Simulation summary

Formula; Space group; System; Theory; Remark; Result; measured
Pt₂NiAg; -; (11-20) film, about 8 Å thick; HSE; -; net magnetic moment μ 0.47 Bohr magnetons per atom; -
MgTi₂C; #166; point defect N_{C}, 1 in 7; BLYP; doubtful: it includes the strain energy of another functional's geometry; substitution energy -1.44 eV; -
beta-GaS; #194; point defect Ca_{Ga}, 1 in 16; rVV10; -; "total spin moment ms of the cell 1 Bohr magnetons; maximum site-projected spin moment 0.146 Bohr magnetons"; -
CrFe₂AlB₄; #47; point defect Ga_{Al}, 1 in 4; GGA-PBEsol; -; "density of states N(E) averaged over approximately EF ± 0.4 eV 0.499 states/eV per atom; near-EF spin polarization -9.80 %; total spin moment ms of the cell 9.88 Bohr magnetons; maximum site-projected spin moment 1.141 Bohr magnetons"; -
PbSnSTe; #2; -; GGA-PBEsol; -; computed highest occupied to lowest unoccupied eigenvalue gap 0.000 eV; -
Mg₂PtGaO₆; #146; point defect V_{O}⁰ (site 1 of 2), 40-atom cell; vdW-DF3-opt2; -; density of states N(E) averaged over approximately EF ± 0.4 eV 0.397 states/eV per atom; -
Cu₂ZnGeTe₄; #121; point defect Ni_{Ge}, 1 in 4; LDA; -; computed highest occupied to lowest unoccupied eigenvalue gap 0.000 eV; -
Pd₂Te₃ (10-11); #167; 5.8 Å film; GGA-PBEsol; -; WF 4.85 eV; -
AuInCr₄S₈; #216; -; GGA-PBEsol; -; computed highest occupied to lowest unoccupied eigenvalue gap 0.000 eV; -
RuNi₂Cu; #8; point defect Ag_{Cu}, 1 in 9; GAM; doubtful; total spin moment ms of the cell 17.72 Bohr magnetons; -
ZrSnSe₄; -; point defect Y_{Zr} in a sheet, 1 in 4; LDA; -; WF 6.37 eV; -
La₂PdNi₄Sb₃; #115; point defect V_{Sb}⁰ (5-fold site), 30-atom cell, from the pure elements; r²SCAN; -; formation energy 2.97 eV; -
MnFe₂F₈ (101); #121; 4.3 Å film; GGA-PBEsol; not the ground state; surface energy σ 0.31 J/m^2; -
BaPd₂Ga; #194; -; r²SCAN; -; formation energy from the elements -0.72 eV per atom; -
Cu₂O; #96; -; MGGAC; doubtful: the gap is so narrow that the bands may be crossed or inverted; computed minimum direct band gap 0.277 eV; Cu2O (cuprite, Pn-3m): band gap 2.17 eV
Ta₅Mo₄Pt (110); #123; 9.1 Å film; EAM (force field); -; surface energy σ 2.12 J/m^2; -